DFT results

According to DFT-r2SCAN, Ho2Cr2C3 in C2/m (remark: 4f levels left out) has a theoretical electronic band gap of 0.00 eV.
According to DFT-r2SCAN, Tl6SeO12 in #148 has a theoretical electronic band gap of 0.00 eV.
At the DFT-r2SCAN level, Ni12GeB5 in #71 shows a theoretical electronic band gap of 0.00 eV.
At the DFT-r2SCAN level, Li2Te2O5 in #56 shows a theoretical electronic band gap of 3.41 eV.
According to DFT-HSE06, Li2CeCoO4 in I-42m has a theoretical electronic band gap of 2.46 eV.
At the r2SCAN+rVV10 level, CsCu2PdCl8 in #12 shows a theoretical electronic band gap of 0.00 eV.
At the DFT-r2SCAN level, Ca2PdPt in #225 shows a theoretical electronic band gap of 0.00 eV.
At the DFT-r2SCAN level, La8GaGe5 in I-4 shows a theoretical electronic band gap of 0.00 eV.
According to DFT-r2SCAN, Zr2Au2InAl in #6 has a theoretical electronic band gap of 0.71 eV.
At the DFT-HSE06 level, Na4PbS4 in #114 shows a theoretical electronic band gap of 2.40 eV.
Experimentally, GaPO4 (P3121) has a band gap of 7.1 eV. At the DFT-HSE06 level, quartz-type GaPO4 shows a theoretical electronic band gap of 6.68 eV.
According to DFT-HSE06, Tl2InAlSe4 in C2 has a theoretical electronic band gap of 2.39 eV.